{"compound": "MnCoP", "space_group": "Pnma", "method": "GGA-PBEsol", "cell volume per atom [Å3/atom]": 10.8, "measured": "volume = 11.64 Å³/atom (diffraction)"}
{"compound": "GaCl2", "space_group": "Pnna", "method": "r²SCAN", "cell volume per atom [Å3/atom]": 27.8, "measured": "volume = 27.92 Å³/atom (diffraction)"}
{"compound": "SnGeO4", "space_group": "Cmmm", "method": "r2SCAN+rVV10", "cell volume per atom [Å3/atom]": 10.6}
{"compound": "CeB6", "space_group": "Pm-3m", "method": "GGA-PBEsol", "cell volume per atom [Å3/atom]": 9.8, "measured": "volume = 10.16 Å³/atom (338 K, diffraction)"}
{"compound": "HfZrO4", "space_group": "Pc", "method": "GGA-PBEsol", "cell volume per atom [Å3/atom]": 11.1}
{"compound": "Pb2SSe", "space_group": "Pmn21", "method": "GGA-PBEsol", "cell volume per atom [Å3/atom]": 27.0}
{"compound": "ZrNbMo4S12", "space_group": "Cm", "method": "GFN1-xTB (tight binding)", "cell volume per atom [Å3/atom]": 17.8}
{"compound": "InPb4Te5", "space_group": "I4/mmm", "method": "PET-MAD-S 1.6 (machine-learned potential)", "cell volume per atom [Å3/atom]": 34.4}
{"compound": "GaVC2", "space_group": "P63mc", "method": "PET-OMAD-S (machine-learned potential)", "cell volume per atom [Å3/atom]": 11.8}
{"compound": "Cu", "space_group": "Fm-3m", "method": "MACE-MPA-0 (machine-learned potential)", "cell volume per atom [Å3/atom]": 12.1, "measured": "volume = 11.49 Å³/atom (180 K, diffraction)"}
{"compound": "AlBN2", "space_group": "P3m1", "method": "GGA-PBE", "cell volume per atom [Å3/atom]": 8.3}
{"compound": "Mg3ZnSiGeO8", "space_group": "P3m1", "method": "GGA-PBEsol", "cell volume per atom [Å3/atom]": 10.7}
{"compound": "3C-SiC", "space_group": "F-43m", "method": "WC", "cell volume per atom [Å3/atom]": 10.5, "measured": "volume = 10.35 Å³/atom (diffraction)"}
{"compound": "In3Al3Sb2P2As2", "space_group": "Cm", "method": "GGA-PBEsol", "cell volume per atom [Å3/atom]": 26.2}
{"compound": "Sr2ScTaO6", "space_group": "P4/mmm", "method": "GGA-PBEsol", "cell volume per atom [Å3/atom]": 13.2}
{"compound": "CuInSnO4", "space_group": "Imma", "method": "GGA-PBEsol", "cell volume per atom [Å3/atom]": 12.7}